DFT results

compound  space group  system  method  remark  result  experiment
3R β-CuCNS  R3m  -  HLE17  -  theoretical band gap 3.04 eV  band gap 3.6 eV (beta, hexagonal (rhombohedral), powder, UV-visible absorption)
Rb2AlGaSiGe  Cm  -  r2SCAN  -  E$_f$ -0.18 eV atom⁻¹  -
InGa2AsSb2  P3m1  -  r2SCAN  -  theoretical band gap 0.00 eV  -
Hf$_2$WPd  P4/mmm  +1.5% uniaxial strain along [110]  r2SCAN  -  atomic volume 18.2 Å3/atom  -
Ac$_2$Lu$_2$Te$_5$S  Cm  -1.6% biaxial strain in the (010) plane  PET-MAD-S 1.6 (machine-learned potential)  -  atomic volume 32.2 Å3/atom  -
RuPtAl2  P4/mmm  -  N12  -  E$_f$ -0.91 eV atom⁻¹  -
LuGa$_3$SiGe$_3$O$_{14}$  C2/m  -  r2SCAN  doubtful: the cell and its end members may not have kept one structure  mixing energy relative to Lu$_4$SiGe$_3$O$_{14}$ and Ga$_4$SiGe$_3$O$_{14}$ in the R$\bar{3}$m structure -0.557 meV/atom  -
2H-gold  -  -  LDA  -  atomic volume 16.7 Å3/atom  volume 17.77 Å³/atom (diffraction)
Ti3N  P6322  -  HSE06  -  bulk modulus K 181 GPa  -
Lu2B  Fm-3m  -  PBEsol  -  atomic volume 19.4 Å3/atom  -
AgNi$_2$Ga  P4/mmm  -  HSE06  doubtful  mean carrier speed at the Fermi energy 5.298 10⁵ m/s  -
Rb$_3$CdH$_5$  I4/mcm  +2.4% biaxial strain in the (001) plane  revM06  -  theoretical direct gap E$_g$,dir 5.721 eV  -
CaSnF$_6$  P312  at 4 GPa  DD-RSH-CAM  -  theoretical band gap 12.63 eV  -
Hf$_2$AuC  R3m  -  rev-vdW-DF2  -  atomic volume 16.2 Å3/atom  -
In$_3$AlPSb$_3$  P3m1  -  PBEsol  -  bulk modulus K 48 GPa  -
SrMgZn$_2$H$_8$  Cmmm  -  DD-RSH-CAM  -  theoretical band gap 2.19 eV  -